DFT results

Task: estimate the r2SCAN+SOC result for Sr2PtCd3Ga4 (P-4m2) (on the lattice of Sr2PtZn3Ga4).
Answer: electronic DOS in a window of about ±0.2 eV centered on the Fermi energy 0.386 states/eV per atom

Q: What does SCAN+rVV10 give for Pb7SiC4 (#156)?
A: The formation energy per atom is 0.85 eV per atom.

Q: What does vdW-DF-cx give for Y2CI2 (#164)?
A: The mean atomic volume is 26.4 A^3/atom.

Q: What does HSE06+D3(BJ) give for SrBi4O6Br2 (I4/mmm) (remark: doubtful)?
A: The computed smallest valence-to-conduction band gap at the same k-point is 1.021 eV.

Task: estimate the PET-OMAD-S (machine-learned potential) result for W5Ta (#123) (+2% (001) biaxial strain).
Answer: mean atomic volume 16.3 A^3/atom

Task: estimate the HISS result for CaY2Au2AgIn3 (#46) (remark: doubtful: it includes the strain energy of another functional's geometry).
Answer: ΔE relative to the Amm2 configuration -5.792 meV atom⁻¹

Q: What does PET-OMat-S (machine-learned potential) give for ZrCoNi2Al4 (P4/mmm)?
A: The wavenumber of the lowest-lying optical phonon at the Brillouin zone centre (negative if imaginary) is 95.63 cm-1.

Task: estimate the HISS result for Na3MnCl5 (#140).
Answer: wavenumber of the lowest-lying optical phonon at the Brillouin zone centre (negative if imaginary) -74.47 cm-1

Q: What does PET-OMat-S (machine-learned potential) give for Ta5Mn4Ir (#123)?
A: The mean atomic volume is 14.7 A^3/atom.

Q: What does HSE06+D3(BJ) give for C5H3Cl2HgI2N (C2/c)?
A: The computed energy gap is 3.27 eV.

Task: estimate the LDA result for HgZnSeTe (#160) (remark: without LO-TO splitting).
Answer: ω_max(Γ) 218 cm-1

Q: What does HSE06+D3(BJ) give for TiSe2 (#166) (+2.4% (0001) biaxial strain) (remark: doubtful)?
A: The computed energy gap is 0.26 eV.
As measured, unstrained TiSe2 (P-3m1) has a band gap of 0.07 eV.

Q: What does HSE06 give for PbGe2SSe2 (Imm2) (at 2 GPa)?
A: The computed energy gap is 0.47 eV.

Task: estimate the RPA@r2SCAN result for Ti2N2Se (#194).
Answer: formation energy per atom -1.32 eV per atom

Task: estimate the MACE-MPA-0 (machine-learned potential) result for MgWCo4Ga2 (P4/mmm).
Answer: bulk elastic modulus 166 GPa

Q: What does MACE-MPA-0 (machine-learned potential) give for Al4InP2Sb3 (Imm2) (+0.75% uniaxial strain along [001])?
A: The mean atomic volume is 26.8 A^3/atom.

Task: estimate the M06-SX result for In4C2SSe (I-4).
Answer: computed energy gap 1.41 eV

Task: estimate the GFN1-xTB (tight binding) result for Ge3Si6C (R3m) (+2% biaxial strain in the (0001) plane) (remark: doubtful: so small a gap may close between the k-points).
Answer: computed energy gap 0.08 eV

Task: estimate the PBEsol result for CoRuNiSi6 (#156).
Answer: computed energy gap 0.00 eV

Task: estimate the PBEsol result for CaAl2Bi2 (P63/mmc) (on the lattice of CaIn2Bi2).
Answer: isotropic shear modulus μ (Hill approximation) 18.61 GPa, aggregate Young's modulus Y (VRH) 44.30 GPa, elastic constant C11 51.86 GPa, elastic constant C12 12.04 GPa, elastic constant C13 10.37 GPa and elastic constant C33 45.89 GPa

Task: estimate the r2SCAN+rVV10 result for ZrSnPt2Se8 (#1).
Answer: formation energy per atom -0.70 eV per atom

Task: estimate the PBEsol result for Ba2In5Al3 (P-4m2) (-1.5% biaxial strain in the (001) plane).
Answer: mean atomic volume 26.1 A^3/atom

Q: What does r2SCAN give for Al5P2AsSb2 (#160) (ordering with R3m symmetry, 29% of pairs unlike)?
A: The mean atomic volume is 24.4 A^3/atom.

Task: estimate the MS1 result for Ruddlesden–Popper Ba3Hf2S7 (#139) ([110]–[001] shear strain: +1.2%).
Answer: computed energy gap 1.03 eV